Computed values

HfTaSe3Te in P3m1, V(Se)^0 (site 3 of 3), relative to the pure elements, supercell of 24 atoms
functional: rVV10
ΔE_f: 3.3 eV

FrAt in Pm-3m, Br substituting for At, 1 in 16
functional: r²SCAN
substitutional energy: -0.4 eV

InSbO3 in R3m
functional: TASK
hole conductivity effective mass (directional harmonic mean): 2.016 m_e

Ba2SrIn2As4 in C2/m
functional: r²SCAN
lowest q = 0 optical phonon frequency ν_opt (minus sign if imaginary): 51.78 cm^-1

La4PtSeTeS in Imma
functional: r²SCAN
cell volume per atom: 29 Å³ per atom

Ta2NbWCo2 in Fmm2
functional: optPBE-vdW
mean density of states in a window of roughly ±0.4 eV centred on E_F: 0.929 states/eV per atom

Ti4W in P2_1/m, (010) surface plane, 4.6 Å thick
functional: EAM (force field)
E_surf: 1.6 J/m2

Pt3RhNi2Al6 in I4mm
functional: r²SCAN
cell volume per atom: 13 Å³ per atom

Zr4CoPd in P4/mcc
functional: optPBE-vdW
theoretical band gap: 0.0 eV

Cu2ZnGeS3Te in Cm
functional: DD-RSH-CAM
theoretical maximum bandgap in the neighbourhood of the Fermi energy: 1.351 eV
theoretical energy of the lowest unoccupied state relative to the highest occupied state: 1.351 eV

ordered MgHf0.5Ti1.5O5 in Cm
functional: PBEsol+DMFT
largest paramagnetic-state d-shell local moment at long times: 0.027 Bohr magnetons
largest equal-time local magnetic moment of any d shell: 1.169 Bohr magnetons

Zr2ZnSi in Amm2, V(Zr)^0 (next to 3 Si and 4 Zn), relative to the pure elements, supercell of 28 atoms
functional: SevenNet-l3i5 (machine-learned potential)
ΔE_f: 2.8 eV

CoCu in R3m, Au(Cu) (site 4 of 4), 6.25% Au substitution
functional: r²SCAN
mean density of states in a window of roughly ±0.4 eV centred on E_F: 0.585 states/eV per atom
spin polarization near the Fermi level: -51.08 %
total magnetization of the cell: 28.42 Bohr magnetons
maximum local spin moment: 1.922 Bohr magnetons

MgPtIn in I4mm
functional: r²SCAN+SOC
formation energy from the elements: -0.6 eV per atom

AgCuGeSe3 in Cc, (010) surface plane, 12.1 Å thick
functional: r²SCAN
theoretical minimum direct band gap: 0.353 eV

CaSb3 in C2/m, V(Ca)^0, 32-atom host supercell, Sb-rich regime
functional: GGA-PBEsol
ΔE_f: 1.1 eV

titanium nitride in Pm-3m
functional: MACE-MPA-0 (machine-learned potential)
cell volume per atom: 12 Å³ per atom
measured: TiN (Fm-3m): volume = 9.49 Å³/atom (diffraction)

AgSbSe in Pnma, (010) surface, 6.4 Å film
functional: LDA
EA: 4.4 eV

ScGaAl in Pnma, (100) surface plane, 9.9 Å thick
functional: r²SCAN+rVV10
theoretical band gap: 0.0 eV

corundum-type titanium(III) oxide, Cd(Ti), 1 in every 16 substituted
functional: GFN1-xTB (tight binding)
mean density of states in a window of roughly ±0.4 eV centred on E_F: 1.456 states/eV per atom

CsBaIrH6 in F-43m, (110) surface plane, 5.8 Å thick
functional: HSE06
ionization potential: 4.8 eV

Ti3Se4 in P6_3/m
functional: HSE06
remark: doubtful: the average over energy may be far from the value at the Fermi level itself, and can even change the other way
mean density of states in a window of roughly ±0.4 eV centred on E_F: 0.342 states/eV per atom

ordered MgIn0.8Al0.2 in P4/mmm
functional: r²SCAN+SOC
remark: doubtful: it includes the strain energy of another functional's geometry
formation energy from the elements: -0.1 eV per atom

ordered Mg0.125Cd0.25Zn0.625O in Pm, V(O)^0 (site 2 of 8), relative to the pure elements, supercell of 32 atoms
functional: SevenNet-l3i5 (machine-learned potential)
ΔE_f: 4.0 eV